Computed values

Formula, Space group, Method, Remark, Formation enthalpy [eV per atom], experiment
AlHBr, "Immm, orthorhombic", PET-MAD-S 1.6 (machine-learned potential), -, -0.1, -
GaSb₃Se₃Te₃, "Pm, monoclinic", rVV10, -, -0.2, -
MoGeO2, R-3m, WC, doubtful: it includes the strain energy of another functional's geometry, -1.4, -
HfAuGa, "F4̄3m, cubic", LDA, -, -0.6, -
LaAuSi, "P6₃/mmc, hexagonal", MACE-MPA-0 (machine-learned potential), -, -0.9, -
In₄GaAs₂Sb₃, "R3m, rhombohedral", r2SCAN+D3(BJ)+SOC, doubtful: it includes the strain energy of another functional's geometry, -0.2, -
gamma-trisilicon tetranitride, -, HSE06, -, -1.0, "formation enthalpy -776 kJ/mol (powder, oxide melt drop solution calorimetry)"
ZnNiP, "I4/mmm, tetragonal", LDA, -, -0.4, -